Simulation summary

formula; symmetry; system; method; remark; ΔEf [eV/atom]; measured
hexagonal tungsten carbide; P-6m2; -; DFT-LDA; -; -0.27; formation enthalpy -38.1 kJ/mol (hexagonal, 298 K, error above 10%)
GeSi2C2Sn; Imm2; -; r2SCAN meta-GGA; -; 0.34; -
hexagonal Sc2F3Cl3; P-6m2; -; PET-MAD-S 1.6 (machine-learned potential); -; -2.75; -
rhombohedral CoNi2Cu2; R3m; -; SevenNet-l3i5 (machine-learned potential); -; 0.02; -
trigonal ScInN2; P3m1; -; SCAN; doubtful: it includes the strain energy of another functional's geometry; -0.99; -
trigonal CaSc2Si2O8; P-3c1; -; MACE-MPA-0 (machine-learned potential); -; -3.28; -
orthorhombic Mo2TiNbN4; Pmmm; -; rev-vdW-DF2; doubtful: it includes the strain energy of another functional's geometry; -0.91; -
cubic AuInCo4Se8; F-43m; -; DFT (PBEsol); -; -0.32; -
orthorhombic InAu3O2; Pmma; -; r2SCAN+D3(BJ); doubtful: it includes the strain energy of another functional's geometry; -0.12; -
vacancy-ordered double perovskite rubidium hexachlorostannate; Fm-3m; -; SevenNet-l3i5+D3(BJ) (machine-learned potential); -; -1.66; formation enthalpy -1529 kJ/mol (powder, 298 K, solution calorimetry)
orthorhombic AuBiSn2O6; Pmm2; -; MACE-MPA-0 (machine-learned potential); -; -1.20; -
tetragonal GeSnO2; P4mm; -; DFT-LDA; doubtful: it includes the strain energy of another functional's geometry; -1.41; -
rhombohedral Li6SbBi; R-3m; -; DFT (PBE); -; -0.60; -
tetragonal Sb2TaOsO8; I-4; -; DFT (PBE); -; -1.43; -
tetragonal Nb2O5 (niobia); I4/mmm; -; DFT (PBEsol); -; -2.62; Nb2O5 (phase not stated): formation enthalpy -463.2 kcal/mol (298 K)
tetragonal Cd2SeTe; P-4m2; -; PET-OMat-S (machine-learned potential); -; -0.53; -
monoclinic PtNi3Si4; Pm; -; SevenNet-0 (machine-learned potential); -; -0.55; -
rhombohedral Mg3AlGaO6; R3m; -; DFT (PBE); -; -2.46; -
HfGe5N8; I-4; -; PET-OMat-S (machine-learned potential); -; -0.25; -
orthorhombic HgBe2S2Se; Imm2; -; DFT (PBEsol); -; -0.68; -
cubic CsRbPbCl6; F-43m; -; SevenNet-0 (machine-learned potential); -; -1.42; -
tetragonal W7Re; P-4m2; -; r2SCAN meta-GGA; -; 0.11; -
tetragonal Y2MnFeO6; P4/mmm; -; DFT (PBE); -; -2.32; -
trigonal InGaAlP3; P3m1; -; DFT-LDA; -; -0.40; -
rhombohedral Hf3Zr2O4N; R3m; -; DFT (PBEsol); -; -2.26; -
orthorhombic PtSn4; Ccce; -; MACE-MPA-0 (machine-learned potential); -; -0.29; -
trigonal Ta6CN2; P-31m; P-31m ordering, 33% unlike pairs; DFT (PBE); -; -0.84; -
triclinic In5Al3N8; P1; -; PET-OMat-S (machine-learned potential); -; -0.48; -
NbCl5; P21/c; -; DFT (PBE); doubtful: it includes the strain energy of another functional's geometry; -1.31; NbCl5 (monoclinic, C2/m): formation enthalpy -797.5 kJ/mol, or -1.378 eV/atom (298 K)
tetragonal Ta2NbC3; I4/mmm; -; r2SCAN meta-GGA; doubtful: it includes the strain energy of another functional's geometry; -0.72; -
tetragonal Pb2BiNbO6; P4/mmm; -; MS2; doubtful: it includes the strain energy of another functional's geometry; -1.48; -
monoclinic In2SeS; Cm; -; PBEsol+D3(BJ); -; -0.54; -